| formula | space group | case | lab value | method | V/N [Å^3/atom] |
|---|---|---|---|---|---|
| MgTa2Se6 | Imm2 | - | - | WC | 25 |
| Mg7S5SeTe | R3m | - | - | DFT (PBEsol) | 19 |
| LaTi2GaC | P4/mmm | - | - | PET-OMat-S (machine-learned potential) | 19 |
| LaYCo2 | Amm2 | - | - | DFT (PBEsol) | 21 |
| Hf3ZrC2N2 | P4/mmm | - | - | DFT-LDA | 12 |
| ordered Cd0.2Hg0.6Zn0.2S | R3m | at 1.5 GPa | - | HSE06 hybrid DFT | 24 |
| KLaO2 | P63/mmc | - | KLaO2 (R-3m): volume 18.49 Å³/atom (diffraction) | DFT-LDA | 18 |
| Cd3SnSe4 | I-42m | - | - | DFT-LDA | 30 |
| VMoSi3Ge | Cm | - | - | PET-OMat-S (machine-learned potential) | 14 |
| LiMgZrAu | F-43m | - | - | SCAN+rVV10 | 17 |
| InGdPtGe2 | I-4m2 | - | - | HSE06 hybrid DFT | 20 |
| RuPt2Al4 | R-3m | -2% uniaxial strain along [0001] | - | PET-OMAD-S (machine-learned potential) | 15 |
| ordered Zr0.5Ti0.5PdSi2 | P4mm | - | - | DFT (PBEsol) | 15 |
| B4 MgSe | - | -4.5% biaxial strain in the (10-10) plane | - | DFT (PBEsol) | 25 |
| LaCdAsO | P4/nmm | - | - | r2SCAN+rVV10 | 20 |
| TiAgZnGa | P4mm | - | - | PET-OMAD-S (machine-learned potential) | 15 |